Within r2SCAN, TiMn2 (R-3m) is found to have a K0 of 69 GPa.

Ni12Ga7GeAs4 (Pm) was studied in r2SCAN, where its K0 equals 144 GPa.

Within r2SCAN, Cr5Sn (C2/m) is found to have a K0 of 93 GPa.

Within r²SCAN+U, Mn2TiWO6 (P1) is found to have a K0 of 166 GPa.

Hf4CoPd5Sn4 (P-42m) was studied in PBEsol, where its K0 equals 148 GPa.

Within r2SCAN, Zr6Ni18CuAl14 (Pm-3) is found to have a K0 of 164 GPa.

Within r2SCAN, Sc3N (R-3m) is found to have a K0 of 89 GPa.

Al2As3F15 (P31m) was studied in r2SCAN, where its K0 equals 29 GPa.

BiFeO3 (BFO) (Cc) was studied in r2SCAN, where its K0 equals 73 GPa. In the lab, BiFeO3 (R3c) shows a bulk modulus of 100 GPa (powder, synchrotron XRD in a diamond anvil cell at room temperature).

Within r2SCAN, SrIrAs (I41md) is found to have a K0 of 98 GPa.

PbSnPo2 (R-3m) was studied in r²SCAN+rVV10, where its K0 equals 43 GPa.

Co3Se4 (tricobalt tetraselenide) (C2/c) was studied in r2SCAN, where its K0 equals 86 GPa.

Within r²SCAN+U, Na2Ti7V2TcO22 (R-3) is found to have a K0 of 143 GPa.

Within r2SCAN, TiNbFe2Ru2Sn2 (P-4m2) is found to have a K0 of 174 GPa.

Within r2SCAN, Ti13Mn5Cu6O4 (C2/m) is found to have a K0 of 148 GPa.

Within r²SCAN+U, MgMo3O6 (Pc) is found to have a K0 of 176 GPa.